{"compound": "AgPtO₂(110)", "space_group": "C2/m", "system": "8.8 Å film", "method": "mBEEF", "ionization potential (IP) [eV]": 5.87}
{"compound": "ZnCd₅S₆", "space_group": "P31m", "system": "substitutional nitrogen on the sulfur site (site 1 of 3), 1 in 18", "method": "r²SCAN", "lattice parameter a [angstrom]": 7.048, "unit-cell edge length c [angstrom]": 6.645, "mean distance between the dopant and its 4 nearest neighbours [angstrom]": 2.183, "relative variation of the volume per atom [%]": -2.448}
{"compound": "rhombohedral perovskite AlBiO₃", "method": "PBEsol", "atomic volume [Å3/atom]": 11.0}
{"compound": "K₂Po(111)", "space_group": "Fm3̄m", "system": "4.8 Å film", "method": "HSE06", "E_surf [J m⁻²]": 0.14}
{"compound": "wolframite-type TaScO₄", "system": "substitutional aluminum on the tantalum site, 1 in 4", "method": "HSE06", "calculated max. energy gap near EF [eV]": 3.199, "calculated HOMO-LUMO gap [eV]": 1.996, "total spin magnetic moment of the cell [μ_B]": 2, "highest spin moment of any atom [μ_B]": 0.804}
{"compound": "Tl₂Na₃Br₅(100)", "space_group": "C2/m", "system": "6.3 Å film", "method": "r2SCAN+SOC", "remark": "doubtful: it includes the strain energy of another functional's geometry", "E_surf [J m⁻²]": 0.23}
{"compound": "LaMgNO", "space_group": "Pca2₁", "system": "substitutional gallium on the magnesium site, 1 in 8", "method": "r²SCAN", "lattice parameter a [angstrom]": 5.663, "lattice constant b [angstrom]": 8.169, "unit-cell edge length c [angstrom]": 5.377, "mean distance between the dopant and its 4 nearest neighbours [angstrom]": 1.899, "relative variation of the volume per atom [%]": -1.048}
{"compound": "Mg₂BaGe₂", "space_group": "I4/mmm", "method": "PBEsol", "atomic volume [Å3/atom]": 24.3, "measured": "volume 24.71 Å³/atom (diffraction)"}
{"compound": "NiCoLaAs₂(100)", "space_group": "I4̄m2", "system": "8.1 Å film", "method": "HSE06", "mean density of states in a window of roughly ±0.2 eV centred on EF [states/eV per atom]": 0.256, "spin polarisation near the Fermi level [%]": 46.09, "highest spin moment of any atom [μ_B]": 1.752}
{"compound": "IrCr(100)", "space_group": "Cmmm", "system": "11.4 Å film", "method": "r2SCAN+rVV10", "remark": "doubtful: the run may have ended in a false, metastable or unconverged electronic or spin state", "total magnetic moment per atom [Bohr magnetons per atom]": 1.26}
{"compound": "Zn₄Sc₅La", "system": "film with its surfaces parallel to the (101) planes, about 10 Å thick (on the ordered crystal's own axes), with Zr for the outermost Sc", "method": "HSE06", "mean density of states in a window of roughly ±0.2 eV centred on EF [states/eV per atom]": 0.651}
{"compound": "ordered Ca₃Sn₀.₅Si₀.₅O", "space_group": "Pmma", "method": "PBEsol", "atomic volume [Å3/atom]": 21.1}
{"compound": "Ni2GeO4", "space_group": "Fd-3m", "system": "Cr substituting for Ge, 1 in 4", "method": "r²SCAN", "remark": "doubtful", "highest spin moment of any atom [μ_B]": 1.830}
{"compound": "Mg6Ag2Ga", "space_group": "P-3m1", "system": "neutral Mg vacancy (next to 3 Ag, 1 Ga and 10 Mg), 36-atom cell", "method": "OFR2", "mean density of states in a window of roughly ±0.4 eV centred on EF [states/eV per atom]": 0.312}
{"compound": "YRhCd4", "space_group": "F-43m", "method": "HSE06", "remark": "doubtful: the gap is so narrow that the bands may be crossed or inverted", "calculated band gap Eg [eV]": 0.07}
{"compound": "PdBe₁₂", "space_group": "I4/mmm", "system": "neutral hydrogen interstitial defect, 52-atom cell, Be-rich", "method": "PBEsol", "formation energy [eV]": 1.04}
{"compound": "3R-CuScO₂", "system": "substitutional cadmium on the scandium site, 1 in 13", "method": "r2SCAN+rVV10", "total spin magnetic moment of the cell [μ_B]": 1, "highest spin moment of any atom [μ_B]": 0.107}
{"compound": "ordered Cs₀.₅K₀.₅MgSb", "space_group": "P4mm", "method": "DD-r2SCANH", "calculated max. energy gap near EF [eV]": 1.974, "calculated HOMO-LUMO gap [eV]": 1.974}
{"compound": "Cu₃Ti₅", "space_group": "Im3̄m", "method": "MACE-MPA-0 (machine-learned potential)", "modulus of rigidity (Hill average) [GPa]": 41.33, "Young's modulus (Voigt–Reuss–Hill average) [GPa]": 110.5, "c11 [GPa]": 142.5, "c12 [GPa]": 97.65, "c44 [GPa]": 62.17, "largest normal-mode wavenumber at the simulation cell's Brillouin-zone center [cm^-1]": 234.5}
{"compound": "GeO₂(001)", "space_group": "C2/m", "system": "10.5 Å film", "method": "PBEsol", "E_surf [J m⁻²]": 0.61}
{"compound": "Pd₃TiSr₂As₄", "space_group": "P4̄m2", "system": "neutral strontium on the titanium site, 40-atom cell, from the pure elements", "method": "HSE06", "remark": "doubtful: it includes the strain energy of another functional's geometry", "formation energy [eV]": 0.15}
{"compound": "Al₂NbTi", "space_group": "I4̄m2", "system": "substitutional silicon on the aluminum site (site 1 of 2), 1 in 18", "method": "HSE06", "mean density of states in a window of roughly ±0.4 eV centred on EF [states/eV per atom]": 0.486}
{"compound": "Ni₅Fe(010)", "space_group": "Cmmm", "system": "5.2 Å film", "method": "PBEsol", "total magnetic moment per atom [Bohr magnetons per atom]": 1.07}
{"compound": "AuRbTe(112̄0)", "space_group": "P6₃/mmc", "system": "7.0 Å film", "method": "r²SCAN", "ionization potential (IP) [eV]": 4.39}
{"compound": "Ge5Si7", "space_group": "P-4m2", "system": "Sn substituting for Si (site 1 of 4), 1 in 28", "method": "MS0", "remark": "doubtful: it includes the strain energy of another functional's geometry", "substitution energy [eV]": 0.49}
{"compound": "BeNaP(112̄0)", "space_group": "P6̄m2", "system": "9.1 Å film", "method": "r²SCAN", "calculated band gap Eg [eV]": 0.85}
{"compound": "AgGa6", "space_group": "P4/mmm", "system": "neutral Ga vacancy (12-fold site), 28-atom cell, Ga-rich", "method": "r²SCAN", "formation energy [eV]": 0.00}
{"compound": "TiHfGe", "space_group": "P4/nmm", "system": "neutral germanium on the titanium site, 24-atom cell", "method": "HISS", "mean density of states in a window of roughly ±0.4 eV centred on EF [states/eV per atom]": 0.422}
{"compound": "H2PbAlO2F3", "space_group": "P-1", "method": "r²SCAN", "atomic volume [Å3/atom]": 11.0, "measured": "volume 11.03 Å³/atom (diffraction)"}
{"compound": "Rh₂Ti₂La", "space_group": "I4/mmm", "system": "neutral lanthanum on the titanium site, 25-atom cell", "method": "HSE06", "mean density of states in a window of roughly ±0.4 eV centred on EF [states/eV per atom]": 0.704}
{"compound": "ordered PbS₀.₇₅Se₀.₂₅", "space_group": "Fmm2", "method": "LDA", "calculated HOMO-LUMO gap [eV]": 0.056}
{"compound": "Ca₄Sr₄Ba", "space_group": "I4/mmm", "method": "r2SCAN-L", "mean density of states in a window of roughly ±0.4 eV centred on EF [states/eV per atom]": 1.294}